First-principles data

According to GGA-PBEsol, V2Se5 [I4/mmm] has a mean atomic volume of 33.4 Å³ per atom.
At the rev-vdW-DF2 level, HfMoN2 [P-3m1] shows a mean atomic volume of 10.9 Å³ per atom.
According to GGA-PBEsol, In6P5Sb [Cm] (+0.5% strain applied along the [100] axis) has a mean atomic volume of 26.8 Å³ per atom.
According to PET-OMat-S (machine-learned potential), Fe2O6SrZr [R32] has a mean atomic volume of 11.9 Å³ per atom.
At the PET-OMat-S (machine-learned potential) level, ordered Mg0.5Zn0.5O [P3m1] shows a mean atomic volume of 12.3 Å³ per atom.
According to PBE+D3(BJ), tetradymite-type Sb2SeTe2 [R-3m] ((0001) plane strained biaxially by +0.75%) has a mean atomic volume of 29.9 Å³ per atom. Experiment gives unstrained Sb2SeTe2 (R-3m) a volume of 30.32 Å³/atom (302 K, diffraction).
At the PBE+D3(BJ) level, MoNbS2Se2 [P-6m2] shows a mean atomic volume of 19.1 Å³ per atom.
At the SevenNet-0 (machine-learned potential) level, CGeSiSn [P3m1] (at a pressure of 16 GPa) (remark: doubtful: it relaxed to a cell whose proportions differ from the given one's by over 8%) shows a mean atomic volume of 15.8 Å³ per atom.
At the LDA level, ordered W0.5Mo0.5S2 [P-6m2] ((0001) plane strained biaxially by +1%) shows a mean atomic volume of 17.3 Å³ per atom.
According to MACE-MPA-0 (machine-learned potential), ordered Ta0.25Nb0.75C [P-6m2] has a mean atomic volume of 13.2 Å³ per atom.
According to GGA-PBEsol, Ca2NBr [R-3m] has a mean atomic volume of 19.8 Å³ per atom.
At the PET-OMat-S (machine-learned potential) level, zinc-blende cadmium(II) sulfide shows a mean atomic volume of 26.1 Å³ per atom. Experimentally, it has a volume of 24.81 Å³/atom (diffraction).